Pd6AlBBi in P-6 (-1.2% uniaxial strain along [0001]) was studied in r²SCAN, where its mean strain normal to the load axis equals 0.462 %.
the barium tungsten sulfide Ba3WS6 in Fm-3m, no. 225 (under an applied pressure of 1.5 GPa) was studied in GGA-PBEsol, where its theoretical band-gap energy equals 0.00 eV.
Within GGA-PBEsol, the barium strontium tantalum oxide Ba3SrTa2O9 in P-3m1, no. 164 ((11-20)-plane biaxial strain: -0.8%) is found to have a theoretical band-gap energy of 3.47 eV.
Within MACE-MPA-0 (machine-learned potential), the indium aluminum carbide InAl3C3 in P-6m2, no. 187 (under uniaxial strain of +1.5% in the [1-100] direction, other dimensions fixed) is found to have an E_strain of 2.375 meV/atom and a σ_uniaxial (tensile > 0) of 3.669 GPa.
Within GGA-PBE, hexagonal WC in P-6m2 (+1% biaxial strain in the (0001) plane) is found to have an atomic volume of 10.7 Å³ per atom. Experiment gives unstrained WC (P-6m2) a volume of 10.38 Å³/atom (300 K, diffraction).
FeCo2NiB2 in Cm (-1% biaxial strain in the (010) plane) was studied in GGA-PBEsol, where its atomic volume equals 8.4 Å³ per atom.
A15 V3Si in Pm-3n (+0.5% biaxial strain in the (111) plane) was studied in GGA-PBEsol (remark: without LO-TO splitting), where its top zone-centre optical mode equals 351 1/cm.
1T-SnSe2 in P-3m1, no. 164 ((0001)-plane biaxial strain: -2%) was studied in PBE+D3(BJ) (remark: without LO-TO splitting), where its top zone-centre optical mode equals 252 1/cm.
HfY2GeO7 in Cm, no. 8 (under an applied pressure of 10 GPa) was studied in r2SCAN+rVV10, where its atomic volume equals 11.4 Å³ per atom.
chalcopyrite CdGeP2 in I-42d, no. 122 was studied in HSE06@PBE, where its theoretical band-gap energy equals 1.62 eV. Experiment gives CdGeP2 (I-42d) a band gap of 1.8 eV.
ordered In0.25Ga0.75Se in Cm, no. 8 (under uniaxial strain of +2.25% in the [100] direction) was studied in HSE06@PBE, where its theoretical band-gap energy equals 1.41 eV.
Within PET-MAD-S 1.6+D3(BJ) (machine-learned potential), ordered GaTe0.25Se0.75 in P2/m, no. 10 ((001)-plane biaxial strain: +1.5%) is found to have an atomic volume of 26.5 Å³ per atom.
the Au-In compound AuIn in P-3m1, no. 164 was studied in r²SCAN, where its average DOS within approximately ±0.2 eV of the Fermi level equals 0.371 states/eV per atom.
the lanthanum scandium aluminum oxide La2ScAlO6 in Fm-3m, no. 225 was studied in LAK, where its atomic volume equals 12.3 Å³ per atom.
Within PBE+D3(BJ), gamma-GaSe in R3m (+3% biaxial strain in the (0001) plane) (remark: doubtful: the gap is so narrow that the bands may be crossed or inverted) is found to have a theoretical minimum direct energy gap of 0.129 eV. Experimentally, unstrained GaSe (R3m) has a band gap of 2.1 eV (Photoluminescence).
ordered Sn1.5Ge3.5C in Cm, no. 8 was studied in PET-OMAD-S (machine-learned potential), where its lowest Γ-point phonon frequency excluding acoustic modes (imaginary reported as negative) equals 34.98 1/cm.